Q: What does r2SCAN+U and HSE06 give for Mn$_2$CoSr$_4$O$_9$ (space group P1, triclinic)?
A: The high-frequency dielectric constant is 4.23, the ε$_{ionic}$ is 13.4, the refr. index is 2.06, the Δn is 0.209, the normal-incidence reflectance below the band gap is 0.119 and the α$_e$ is 25.6 Å³ per formula unit.

Task: estimate the hybrid DFT (HSE06) result for SrTiGeO5 (space group P21/c).
Answer: high-frequency dielectric constant 3.91, refr. index 1.98, Δn 0.143, normal-incidence reflectance below the band gap 0.108 and α$_e$ 12.0 Å³ per formula unit

Task: estimate the DFT (r2SCAN) result for Ge$_2$Ta$_2$O$_7$ (space group Cmc2$_1$, orthorhombic) (remark: has imaginary modes).
Answer: high-frequency dielectric constant 5.30, refr. index 2.30, Δn 0.059, normal-incidence reflectance below the band gap 0.156, α$_e$ 20.4 Å³ per formula unit and highest polar longitudinal optical phonon frequency 908 1/cm

Q: What does r2SCAN and r2SCAN+rVV10 give for SeO$_2$ (space group P4$_2$/mbc, tetragonal)?
A: The high-frequency dielectric constant is 3.92, the ε$_{ionic}$ is 5.97, the refr. index is 1.98, the Δn is 0.226, the normal-incidence reflectance below the band gap is 0.108 and the α$_e$ is 5.12 Å³ per formula unit.
Experimentally, SeO2 (P42/mbc) has a refractive index of 1.76 (at 589 nm) and a size of the birefringence of 0.03 (at 589 nm).

Q: What does hybrid DFT (HSE06) give for RuCa$_4$O$_6$ (space group R$\bar{3}$c, rhombohedral)?
A: The high-frequency dielectric constant is 4.22, the refr. index is 2.05, the Δn is 0.051, the normal-incidence reflectance below the band gap is 0.119 and the α$_e$ is 17.3 Å³ per formula unit.

Task: estimate the r2SCAN+U+rVV10 and HSE06 result for WF$_5$ (space group C2/c, monoclinic).
Answer: high-frequency dielectric constant 2.46, ε$_{ionic}$ 3.51, refr. index 1.57, Δn 0.084, normal-incidence reflectance below the band gap 0.049 and α$_e$ 6.15 Å³ per formula unit

Task: estimate the r2SCAN and r2SCAN+rVV10 result for SnBaS$_3$ (space group Pnma, orthorhombic).
Answer: high-frequency dielectric constant 6.81, ε$_{ionic}$ 8.85, refr. index 2.61, Δn 0.201, normal-incidence reflectance below the band gap 0.199 and α$_e$ 19.2 Å³ per formula unit

Q: What does r2SCAN and HSE06 give for BaCuPO$_4$F (space group P2$_1$2$_1$2$_1$, orthorhombic)?
A: The high-frequency dielectric constant is 2.97, the ε$_{ionic}$ is 7.42, the refr. index is 1.72, the Δn is 0.055, the normal-incidence reflectance below the band gap is 0.071 and the α$_e$ is 9.86 Å³ per formula unit.

Q: What does r2SCAN and r2SCAN+rVV10 give for GeP2S6 (space group R3)?
A: The high-frequency dielectric constant is 7.14, the ε$_{ionic}$ is 4.91, the refr. index is 2.67, the Δn is 0.601, the normal-incidence reflectance below the band gap is 0.207 and the α$_e$ is 30.7 Å³ per formula unit.

Q: What does r2SCAN and r2SCAN+rVV10 give for Ba6BiP3 (space group P21/m)?
A: The high-frequency dielectric constant is 7.72, the ε$_{ionic}$ is 8.65, the refr. index is 2.78, the Δn is 0.119, the normal-incidence reflectance below the band gap is 0.222 and the α$_e$ is 66.3 Å³ per formula unit.

Q: What does hybrid DFT (HSE06) give for cubic CdCsBr$_3$?
A: The high-frequency dielectric constant is 3.65, the refr. index is 1.91, the Δn is 0.000, the normal-incidence reflectance below the band gap is 0.098 and the α$_e$ is 18.6 Å³ per formula unit.
In the lab, CdCsBr3 (P63/mmc) shows a refractive index of 1.76 (at 1000 nm, quoted in a review table).

Task: estimate the PBEsol+U result for VMgO$_3$ (space group Cmcm, orthorhombic).
Answer: high-frequency dielectric constant 3.34, ε$_{ionic}$ 3.01, refr. index 1.83, Δn 0.197, normal-incidence reflectance below the band gap 0.086 and α$_e$ 7.29 Å³ per formula unit

Task: estimate the DFT (r2SCAN) result for ZnCdO$_2$ (space group Cmc2$_1$, orthorhombic).
Answer: high-frequency dielectric constant 5.99, ε$_{ionic}$ 6.69, refr. index 2.45, Δn 0.093, normal-incidence reflectance below the band gap 0.176 and α$_e$ 7.69 Å³ per formula unit

Q: What does hybrid DFT (HSE06) give for Bi$_2$O$_6$Se (space group Ccce, orthorhombic)?
A: The high-frequency dielectric constant is 4.82, the refr. index is 2.20, the Δn is 0.050, the normal-incidence reflectance below the band gap is 0.140 and the α$_e$ is 16.8 Å³ per formula unit.

Q: What does r2SCAN and r2SCAN+rVV10 give for TaOI2 (space group C2/m)?
A: The high-frequency dielectric constant is 6.47, the ε$_{ionic}$ is 13.7, the refr. index is 2.54, the Δn is 0.559, the normal-incidence reflectance below the band gap is 0.190 and the α$_e$ is 16.6 Å³ per formula unit.

Task: estimate the hybrid DFT (HSE06) result for MoTaBa$_2$O$_6$ (space group Fm$\bar{3}$m, cubic).
Answer: high-frequency dielectric constant 5.34, refr. index 2.31, Δn 0.000, normal-incidence reflectance below the band gap 0.157 and α$_e$ 19.7 Å³ per formula unit

Task: estimate the r2SCAN and r2SCAN+rVV10 result for BiYS$_3$ (space group P2$_1$/m, monoclinic).
Answer: high-frequency dielectric constant 7.08, ε$_{ionic}$ 10.8, refr. index 2.66, Δn 0.501, normal-incidence reflectance below the band gap 0.206 and α$_e$ 20.6 Å³ per formula unit

Q: What does r2SCAN and HSE06 give for RbPdF3 (space group Pm-3m)?
A: The high-frequency dielectric constant is 3.18, the ε$_{ionic}$ is 4.04, the refr. index is 1.78, the Δn is 0.000, the normal-incidence reflectance below the band gap is 0.079 and the α$_e$ is 7.99 Å³ per formula unit.

Q: What does r2SCAN and r2SCAN+rVV10 give for Ba$_3$SiS$_5$ (space group Pnma, orthorhombic)?
A: The high-frequency dielectric constant is 4.79, the ε$_{ionic}$ is 7.56, the refr. index is 2.19, the Δn is 0.026, the normal-incidence reflectance below the band gap is 0.139 and the α$_e$ is 32.2 Å³ per formula unit.

Task: estimate the r2SCAN+U and HSE06 result for BaMo$_2$O$_{16}$P$_4$ (space group P2$_1$/c, monoclinic).
Answer: high-frequency dielectric constant 2.99, ε$_{ionic}$ 7.02, refr. index 1.73, Δn 0.059, normal-incidence reflectance below the band gap 0.072 and α$_e$ 29.3 Å³ per formula unit

Task: estimate the hybrid DFT (HSE06) result for K$_3$B$_6$O$_{10}$Br (space group R3m, rhombohedral).
Answer: high-frequency dielectric constant 2.45, refr. index 1.56, Δn 0.048, normal-incidence reflectance below the band gap 0.048 and α$_e$ 20.3 Å³ per formula unit
In the lab, K3B6O10Br (R3m) shows a size of the birefringence of 0.046 (single crystal, at 1064 nm).

Task: estimate the hybrid DFT (HSE06) result for PtBaGeO$_6$ (space group P312, trigonal).
Answer: high-frequency dielectric constant 6.84, refr. index 2.61, Δn 0.896, normal-incidence reflectance below the band gap 0.200 and α$_e$ 20.8 Å³ per formula unit

Q: What does r2SCAN+U and HSE06 give for VYO$_3$ (space group C2/c, monoclinic)?
A: The high-frequency dielectric constant is 4.69, the ε$_{ionic}$ is 12.9, the refr. index is 2.17, the Δn is 0.062, the normal-incidence reflectance below the band gap is 0.136 and the α$_e$ is 7.53 Å³ per formula unit.

Q: What does DFT (r2SCAN) give for Mo$_2$AgLaO$_8$ (space group I$\bar{4}$, tetragonal)?
A: The high-frequency dielectric constant is 4.45, the ε$_{ionic}$ is 8.56, the refr. index is 2.11, the Δn is 0.033, the normal-incidence reflectance below the band gap is 0.127 and the α$_e$ is 21.3 Å³ per formula unit.